Formula & Symmetry & System & experiment & Theory & Remark & Result \\
\hline
HfSnS2Se2 & C2/m & P substituting for S (next to 3 Sn), 1 in 8 & - & r2SCAN+D3(BJ) & - & substitution energy 2.35 eV \\
Cu₂TiTe₃ & - & I at the Te position (I_{Te}) (next to 3 Cu and 2 Ti) in a sheet, 5.56% I & - & PBEsol & doubtful & work function 4.20 eV \\
orthorhombic CaAgSb & Pnma & - & - & SevenNet-l3i5 (machine-learned potential) & - & formation energy -0.70 eV/atom \\
Pt2Al3 & P-3m1 & Pb substituting for Pt, 1 in 18 & - & PBEsol & doubtful & substitution energy 4.48 eV \\
triclinic Nb₂Sb₁₂Te₂₁ & P1 & close pair & - & r2SCAN & - & net spin moment of the cell 2 μB; largest spin moment on one atom 0.832 μB \\
tetragonal CuIn₅S₄Se₄ & P4̄2m & - & CuIn5S4Se4 (phase not stated): band gap 1.3 eV (film, spray-pyrolysed) & r2SCANh & - & calculated widest gap near the Fermi level 1.230 eV; calculated gap between filled and empty levels 1.230 eV \\
SnGe13 & Cm & neutral Ge vacancy (site 5 of 13), 42-atom cell & - & PBEsol & - & mean outward shift of the defect site's first shell of neighbours -0.413 Å; largest shift of a host atom 0.555 Å \\
In4Al2NP5 & Pm & - & - & HSE06 & - & calculated widest gap near the Fermi level 0.462 eV; calculated gap between filled and empty levels 0.462 eV \\
CdCN2 & R-3m & - & - & HLE16 & - & calculated widest gap near the Fermi level 3.191 eV; calculated gap between filled and empty levels 3.191 eV \\
monoclinic InVO₄ & C2/m & Te at the In position (Te_{In}) (site 1 of 2), 25% Te & - & LDA+U & - & net spin moment of the cell 1 μB; largest spin moment on one atom 0.306 μB \\
UCuSb2 & P4/nmm & - & - & BEEF-vdW & - & calculated band gap 0.00 eV \\
cubic LaCu₃O₄ & Pm3̄n & - & - & MS0 & - & density of states within about 0.4 eV of the Fermi level 0.396 states/eV per atom \\
AuIn2 & Fm-3m & Ge substituting for Au, 1 in 8 & - & PBEsol & doubtful & substitution energy 1.11 eV \\
rhombohedral AgAlSe₂ & R3̄m & - & AgAlSe2 (I-42d): band gap 2.55 eV & HSE06 & - & calculated band gap 1.81 eV \\
trigonal InAl₅PAs₅ & P3m1 & Cd at the In position (Cd_{In}), 1 in 4 & - & HSE06 & doubtful: it includes the strain energy of another functional's geometry & substitution energy 0.89 eV \\
monoclinic ordered Hf₀.₅Zr₀.₅TaSe₄ & Cm & vanadium at the Ta position (site 2 of 2), 1 in 4 & - & r2SCAN & doubtful: it includes the strain energy of another functional's geometry & substitution energy -0.20 eV \\
trigonal TaMoC₂ & P3 & Nb at the Ta position (Nb_{Ta}) (site 1 of 3), 1 in 9 & - & HSE06 & - & density of states within about 0.4 eV of the Fermi level 0.230 states/eV per atom \\
trigonal Fe₂Te & P3̄m1 & - & - & r2SCAN+rVV10 & - & density of states within about 0.2 eV of the Fermi level 0.435 states/eV per atom; spin polarisation near the Fermi level -21.84 %; largest spin moment on one atom 2.971 μB \\
Na3Ce2C4O12F & P63/mmc & - & - & SevenNet-0 (machine-learned potential) & - & formation energy -2.19 eV/atom \\
Bi2S2Se & Immm & (010) surface, 5.5 Å film & - & r2SCAN & - & surface energy 0.14 J/m2 \\
3R-CuInO₂ & - & Si at the O position (Si_{O}), 1 in 26 & - & GW (G0W0@r2SCAN) & - & calculated widest gap near the Fermi level 1.400 eV; calculated gap between filled and empty levels 1.400 eV \\
Sc2HfIr3 & P4/mmm & - & - & HSE06 & - & calculated band gap 0.00 eV \\
rhombohedral VNb₂TaC₄ & R3̄m & B at the C position (B_{C}) (next to 3 Nb and 3 Ta), 1 in 16 & - & HSE06 & - & density of states within about 0.4 eV of the Fermi level 0.294 states/eV per atom \\
hexagonal MoTe₂ & P6̄m2 & two-dimensional crystal, 2 layers & MoTe2 (P63/mmc): ionisation energy 4.9 eV ((0001) face, photoemission) & HSE12 & - & ionization potential 5.26 eV \\
orthorhombic ordered Sc₀.₂In₀.₆Ga₀.₂N & Imm2 & - & - & HISS & - & calculated smallest direct gap 2.061 eV; hole mass (harmonic mean over directions) 0.719 m_e \\
orthorhombic PbSn₃Te₄ & Cmmm & neutral Te-on-Sn antisite defect (Te_{Sn}) (site 2 of 2), 32-atom cell & - & LDA (VWN) & - & calculated gap between filled and empty levels 0.000 eV \\
(001) orthorhombic LaPdGe₂ surface & Cmcm & 8.8 Å film & - & PBEsol & - & surface energy 1.07 J/m2 \\
orthorhombic Zr₂AuB₂ & Cmmm & Hf at the Zr position (Hf_{Zr}), 1 in 12 & - & HSE06 & - & density of states within about 0.4 eV of the Fermi level 0.377 states/eV per atom \\
(100) tetragonal Ge₃Si₂C surface & I4̄m2 & 5.5 Å film, hydrogen-capped & - & r2SCAN & - & distance between the film's outermost nuclei other than H 3.917 Å; shortest distance between two atoms other than H 1.985 Å \\
(110) cubic PdCuAl₂ surface & Fm3̄m & 8.5 Å film & - & r2SCAN & - & work function 4.77 eV \\
rhombohedral ZrMoN₂ & R3̄ & - & - & HSE06 & - & density of states within about 0.4 eV of the Fermi level 0.219 states/eV per atom \\
orthorhombic Hf₃Sc₃Au₈ & Amm2 & - & - & r2SCAN & - & formation energy -0.67 eV/atom \\